Calculated properties

crystal  symmetry  system  functional  calculated band gap [eV]  expt.
B₂NP  P4̄m2  -  LDA  1.13  -
zinc oxide  -  at p = 4 GPa  HSE06@PBE  2.65  ZnO (P63mc) at ambient pressure: band gap = 3.2 eV (300 K)
3R-calcium disilicide  -  ε_[112̄0] = -1.2%, uniaxial  GGA-PBE  0.00  unstrained CaSi2 (3-layer polytype, R-3m): band gap = 0 eV (metallic, no gap)
ordered Zr₀.₅Ti₀.₅N  P6̄m2  lattice fixed to that of ZrMoN₂  LDA  0.00  -
rock-salt hafnium monoboride  Fm3̄m  -  GGA-PBEsol  0.00  band gap = 0 eV (cubic, a metal, no gap)
marcasite iron disulfide  -  -  GGA-PBE  0.87  -
yttrium hexaboride  Pm3̄m  +1.5% (001) biaxial strain  LAK  0.00  -
lithium fluoride  -  -  HSE06@PBE  11.36  band gap = 13.7 eV (single crystal, direct)
wurtzite cadmium telluride  P6₃mc  -  SCAN  1.05  CdTe (P63mc): band gap = 1.47 eV (film, UV-Vis absorption)
half-Heusler TiPdGe  -  at p = 10 GPa  HSE03  0.92  -
ordered Ge₀.₁₂₅Si₀.₈₇₅  I4̄2m  -  GFN1-xTB (tight binding)  0.30  -
MgZn₂Se₃  I4̄m2  -  HSE06@PBE  2.67  -
LiZnN  F-43m  -  LDA  0.95  band gap = 1.91 eV (at an unstated temperature)
tetragonal lead titanate  P4mm  at p = 12 GPa  TASK  2.27  -
AlBN₂  P4̄m2  applied [001]–[100] shear of +4.5%  HSE06@PBE  3.89  -
SnGeO4  Cmmm  -  GGA-PBE  1.00  -
gallium arsenide  -  -  PBE0  2.03  band gap = 1.35 eV (cubic)
C54-titanium disilicide  -  ε_[010] = +1.5%, uniaxial  GGA-PBEsol  0.00  unstrained TiSi2 (Fddd): band gap = 0 eV (a metal, no gap)
3C-SiC  F-43m  +2% uniaxial strain along [001]  GW (G₀W₀@PBE)  2.09  unstrained SiC (β (cubic, diamond-type), F-43m): band gap = 2.2 eV
VC₂  P6/mmm  lattice fixed to that of VB₂  PW91  0.00  -
Cs₂NaSbCl₆ double perovskite  -  -  HSE  3.90  -
cristobalite-type BPO4  I-4  +3% biaxial strain in the (100) plane, other dimensions held  HSE06@PBE  9.02  -
CuAgBr2  P4/mmm  -  r²SCAN  0.48  -
zinc-blende BeS  F-43m  -  GW (G₀W₀@PBEsol)  4.44  band gap = 5.5 eV